With DFT (r2SCAN), we obtain for Hf2Se5 (P21/m) a formation energy per atom of -1.33 eV atom⁻¹.
Calculations on MgTiNb₂ (#72) with DFT (r2SCAN) yield a formation energy per atom of 0.03 eV atom⁻¹.
Calculations on Sb₂B₃N₃Te₂S (#150) with r2SCAN+rVV10 yield a formation energy per atom of -0.83 eV atom⁻¹.
Calculations on Ti₂W₂PtC₃ (#194) with DFT-PBEsol yield a formation energy per atom of -0.54 eV atom⁻¹.
With r2SCAN+rVV10, we obtain for Co₂Au₂Se₅ (#12) a formation energy per atom of -0.17 eV atom⁻¹.
Calculations on ScNi₄Si₃ (#11) with DFT (r2SCAN) yield a formation energy per atom of -0.65 eV atom⁻¹.
Calculations on LaFe₄Si₂ (#166) with DFT (r2SCAN) yield a formation energy per atom of -0.41 eV atom⁻¹.
Calculations on SnSb₂Se₃S (#62) with r2SCAN+rVV10 yield a formation energy per atom of -0.30 eV atom⁻¹.
Calculations on Sr₂Mn₂ZnAs₂O₂ (#139) with DFT (r2SCAN) yield a formation energy per atom of -1.59 eV atom⁻¹.
With r2SCAN+U, we obtain for CoF₃ (#62) a formation energy per atom of -2.13 eV atom⁻¹. Measurements on CoF3 (R-3c) find a formation enthalpy of -187 kcal/mol (single crystal, 298 K).
Calculations on YBiO₄ (#14) with DFT (r2SCAN) yield a formation energy per atom of -2.16 eV atom⁻¹.
With DFT (r2SCAN), we obtain for Ti3MoN5 (C2/m) a formation energy per atom of -1.46 eV atom⁻¹.
Calculations on Ti₂Ta₄VCr₁₁ (#156) with DFT (r2SCAN) yield a formation energy per atom of 0.02 eV atom⁻¹.
With r2SCAN+rVV10, we obtain for MoO₃ (#63) (treated as non-magnetic) a formation energy per atom of -2.08 eV atom⁻¹. Experimentally, MoO3 (Pnma) has a formation enthalpy of -745.3 kJ/mol (298 K, Kubaschewski thermochemical tables).
Calculations on Ti4Mn3Fe (Im-3m) with DFT (r2SCAN) yield a formation energy per atom of -0.14 eV atom⁻¹.
With r2SCAN+rVV10, we obtain for SbSe₃ (#11) a formation energy per atom of -0.07 eV atom⁻¹.
Calculations on MgGa₂GeO₆ (#15) with DFT (r2SCAN) yield a formation energy per atom of -2.20 eV atom⁻¹.
Calculations on Ba₂MoN₂ (#176) with r2SCAN+rVV10 yield a formation energy per atom of -0.78 eV atom⁻¹.
With r2SCAN+rVV10, we obtain for Y₂Sc₂ZrP₃ (#164) a formation energy per atom of -1.26 eV atom⁻¹.
Calculations on ZnHfRuO6 (P321) with DFT (r2SCAN) yield a formation energy per atom of -1.94 eV atom⁻¹.
With DFT (r2SCAN), we obtain for Na₄RuO₄ (#87) a formation energy per atom of -1.45 eV atom⁻¹.
With DFT (r2SCAN), we obtain for Ag₂Ir₂O₅ (#36) a formation energy per atom of -0.62 eV atom⁻¹.
With r2SCAN+rVV10, we obtain for SnAs₂O₅ (#15) a formation energy per atom of -1.44 eV atom⁻¹.
Calculations on VMn₃Al₂ (#164) with DFT (r2SCAN) yield a formation energy per atom of -0.35 eV atom⁻¹.
Calculations on Mn4PdPt3 (I4/mmm) with BEEF-vdW yield a formation energy per atom of -0.52 eV atom⁻¹.
Calculations on Ba₄Be₄Si₁₉ (#161) with DFT (r2SCAN) yield a formation energy per atom of -0.20 eV atom⁻¹.
With DFT (r2SCAN), we obtain for ReFe₁₆Al₃₄ (#87) a formation energy per atom of -0.25 eV atom⁻¹.
With r2SCAN+rVV10, we obtain for Hg3Cd2Te5 (I-4m2) a formation energy per atom of -0.30 eV atom⁻¹.
Calculations on SrGaS3 (C2) with DFT (r2SCAN) yield a formation energy per atom of -1.43 eV atom⁻¹.
With DFT (r2SCAN), we obtain for HfZr₂N₄ (#62) a formation energy per atom of -1.80 eV atom⁻¹.
With DFT (r2SCAN), we obtain for Ca₃Ru (#63) a formation energy per atom of 0.07 eV atom⁻¹.
Calculations on MnFeAl10 (P312) with DFT (r2SCAN) yield a formation energy per atom of -0.08 eV atom⁻¹.